| Formula | Space group | System | Method | Remark | Result | experiment |
|---|---|---|---|---|---|---|
| Mg2C3 | Pnnm | -3.6% biaxial strain in the (001) plane | DSH | - | calculated band-gap energy 3.33 eV | - |
| Hf4S5Te3 | Pm | -0.8% uniaxial strain along [100] | rVV10 | - | average volume per atom 26.2 Å3/atom | - |
| BaCdH2O2At2 | Cm | - | DFT (r2SCAN) | - | average volume per atom 25.5 Å3/atom | - |
| Y2LaNi | P4mm, no. 99 | - | vdW-DF-cx | - | D(E) averaged from about 0.2 eV below to about 0.2 eV above EF 1.473 states/eV per atom; Fermi velocity averaged over the Fermi surface 2.560 10⁵ m/s | - |
| copper aluminum sulfide | P63/mmc, no. 194 | under uniaxial strain of -1.2% in the [11-20] direction | DFT-PBEsol | without LO-TO splitting | highest optical phonon frequency at Γ 502 cm⁻¹ | unstrained CuAlS2 (I-42d): highest zone-centre phonon 446 cm⁻¹ (single crystal, 300 K, Raman scattering) |
| Cs2Li4Br5Cl | I-42m, no. 121 | - | DFT (r2SCAN) | - | average electron effective mass 0.38 m_e | - |
| aluminum nitride | - | -1.2% biaxial strain parallel to (10-10) | DFT (r2SCAN) | without LO-TO splitting | highest optical phonon frequency at Γ 758 cm⁻¹ | AlN (F-43m): highest zone-centre phonon 646 cm⁻¹ (film, infrared spectroscopic ellipsometry) |
| Cu2SiTeS2 | Cc, no. 9 | - | PET-OMat-S (machine-learned potential) | - | Hill shear modulus 28.36 GPa; modulus of elasticity (Hill average) 74.48 GPa; maximum phonon frequency at Γ (simulation cell) 469.3 cm⁻¹; enthalpy of mixing ΔH_mix from the Imm2 end members Cu2SiS3 and Cu2SiTe3 57.95 meV per atom; Poisson's ratio (Hill) 0.313; longitudinal sound velocity vl (polycrystalline) 4.707 km/s | - |
| Fe6SbSi | P4/mmm, no. 123 | - | DFT (r2SCAN) | doubtful: it relaxed to a cell whose proportions differ from the given one's by over 8% | D(E) averaged from about 0.2 eV below to about 0.2 eV above EF 0.590 states/eV per atom; spin polarization near EF -41.52 %; Hill shear modulus 36.01 GPa; modulus of elasticity (Hill average) 97.79 GPa; C11 221.1 GPa; C12 121.6 GPa | - |
| Zn3Cd | R-3m, no. 166 | - | DFT (r2SCAN) | - | crystallographic density Dx 7.772 g/cm³; average nearest-neighbour interatomic distance 2.709 Å; lattice parameter a 2.953 Å; c-axis lattice parameter 26.19 Å; mean distance between the cadmium site and the 12 closest atoms 2.924 Å | - |
| SrMg2N2 | P-3m1, no. 164 | -1% biaxial strain parallel to (0001) | DFT (r2SCAN) | - | lattice strain Δd/d0 of the (0001) planes 0.533 % | - |
| La2AsTe | P4/mmm, no. 123 | - | HISS+SOC | - | D(E) averaged from about 0.2 eV below to about 0.2 eV above EF 0.291 states/eV per atom; Fermi velocity averaged over the Fermi surface 8.690 10⁵ m/s | - |
| silver metagermanate | P212121, no. 19 | - | DFT-PBEsol | - | formation enthalpy -0.85 eV atom⁻¹ | - |
| LaH2I | P-3m1, no. 164 | - | vdW-DF3-opt2 | - | wavenumber of the lowest-lying optical phonon at the Brillouin zone centre (negative if imaginary) 35.56 cm⁻¹ | - |
| LaAg2GeSi | I4mm | -1.2% biaxial strain in the (001) plane | DFT-PBEsol | - | D(E) averaged from about 0.2 eV below to about 0.2 eV above EF 0.241 states/eV per atom; energy relative to the unstrained structure 2.730 meV per atom; mean in-plane stress (negative in compression) -1.993 GPa | - |
| Na2Pb2S3 | C2/m, no. 12 | under uniaxial strain of +1.5% in the [001] direction | HSE12 | - | calculated minimum direct energy gap 2.323 eV | - |